First-principles data

In the lab, Co2MnSi (Fm-3m) shows a formation enthalpy of -169.6 kJ/mol (powder, 298 K, high-temperature direct synthesis calorimetry).
Q: What does PBEsol give for L21 Co$_{2}$MnSi?
A: The energy of formation is -0.45 eV per atom.

When Mn1 O4 W1 (P2/c) is measured, the formation enthalpy is -1305 kJ/mol (monoclinic, 298 K).
Task: estimate the r2SCAN result for Mn1 O4 W1 (P2/c).
Answer: energy of formation -2.31 eV per atom

In the lab, H3 In1 O3 (Im-3) shows a formation enthalpy of -895 kJ/mol (298 K).
Task: estimate the SCAN result for H3 In1 O3 (R$\bar{3}$).
Answer: energy of formation -1.38 eV per atom

In the lab, CaGeO3 (triclinic, P-1) shows a formation enthalpy of -1285.3 kJ/mol, or -2.6642 eV/atom (298 K).
Task: estimate the B3LYP result for orthorhombic CaGeO$_{3}$ perovskite.
Answer: energy of formation -2.35 eV per atom